compound & space group & system & functional & remark & enthalpy of formation [eV/atom] & expt. \\
\hline
AlGa$_5$N$_6$ & Cm & - & PET-OMAD-S (machine-learned potential) & - & -0.76 & - \\
ordered Sn$_{0.5}$Ge$_{0.5}$S & R-3m & - & GGA-PBEsol & - & -0.35 & - \\
C$_2$SiW & P3m1 & - & AM05 & - & 0.23 & - \\
NbV4Si3 & I4/mcm & - & GGA-PBEsol & - & -0.57 & - \\
HfTiO4 & P-4m2 & - & GGA-PBE & - & -3.10 & HfTiO4 (orthorhombic alpha-PbO2 type, disordered, Pbcn): formation enthalpy = -2034 kJ/mol (powder, 298 K, oxide-melt solution calorimetry with tabulated oxide enthalpies) \\
As$_2$B$_3$InN$_2$ & Imm2 & - & r2SCAN+D3(BJ) & - & 0.25 & - \\
CaPbNb2O6 & P4mm & - & SevenNet-l3i5 (machine-learned potential) & - & -2.30 & - \\
Mo$_2$Ni$_3$Sn & P6$_3$/mmc & - & GGA-PBE & - & 0.04 & - \\
SnGeSe2 & P4/mmm & - & GGA-PBEsol & - & -0.31 & - \\
ordered Hf$_{0.5}$Ti$_{0.5}$N & P3m1 & - & MACE-MPA-0 (machine-learned potential) & - & -1.79 & - \\
anatase-type O$_2$Zr & - & - & SCAN & doubtful: it includes the strain energy of another functional's geometry & -3.80 & O2Zr (monoclinic, P21/c): formation enthalpy = -1080 kJ/mol (298 K) \\
Ga$_2$GeTe$_4$ & I-4m2 & - & DFT-LDA & doubtful: it includes the strain energy of another functional's geometry & -0.06 & - \\
AgMo$_4$ & Fmmm & - & PET-MAD-S 1.6 (machine-learned potential) & - & 0.21 & - \\
CGe$_3$ & P3m1 & - & WC & doubtful: it includes the strain energy of another functional's geometry & 0.53 & - \\
ordered GaP$_{0.25}$Sb$_{0.75}$ & Pmm2 & - & r²SCAN & - & -0.26 & - \\
BrMoSb & P-6m2 & - & DFT-LDA & - & 0.02 & - \\
ordered Sn$_{0.5}$Ge$_{0.5}$O & I4mm & - & r2SCAN+rVV10 & - & -1.30 & - \\
IrO$_4$Ti & Cmmm & - & MACE-MPA-0 (machine-learned potential) & - & -1.95 & - \\
ordered SnS$_{0.5}$Se$_{0.25}$Te$_{0.25}$ & Pm & - & PET-OMat-S (machine-learned potential) & doubtful: it includes the strain energy of another functional's geometry & -0.38 & - \\
SrCaHfTiO6 & F-43m & - & WC & doubtful: it includes the strain energy of another functional's geometry & -3.40 & - \\
Ag$_2$In & P6$_3$/mmc & - & r²SCAN & - & -0.01 & - \\
double perovskite Ba$_2$NbO$_6$Sc & - & - & r²SCAN & - & -3.47 & - \\
ordered In$_{0.75}$Ga$_{0.25}$Sb$_{0.5}$As$_{0.5}$ & P3m1 & - & GGA-PBEsol & - & -0.09 & - \\
AlMo$_4$Se$_8$ & F-43m & initial structure: F-43m & GGA-PBE & - & -0.63 & - \\
Ca$_2$InO$_6$V & P2$_1$/c & - & GGA-PBE & - & -2.39 & - \\
SmCo2Zn & P63/mmc & - & GGA-PBE & - & -0.17 & - \\
Br$_2$OPbSn & Immm & - & GGA-PBEsol & - & -1.09 & - \\
ordered Ga$_{0.5}$Al$_{0.5}$P$_{0.5}$Sb$_{0.5}$ & Pmm2 & - & r²SCAN & doubtful: it includes the strain energy of another functional's geometry & -0.35 & - \\
AuCuSn2 & Pmma & - & DFT-LDA & - & -0.02 & - \\
Ga$_2$O$_7$Zn$_4$ & P6$_3$/mmc & - & GGA-PBEsol & - & -1.65 & - \\
S$_3$W & P2$_1$/c & - & GGA-PBE & - & -0.33 & - \\
HfO$_6$PbSr$_2$ & P4/m & - & GGA-PBE & - & -2.53 & - \\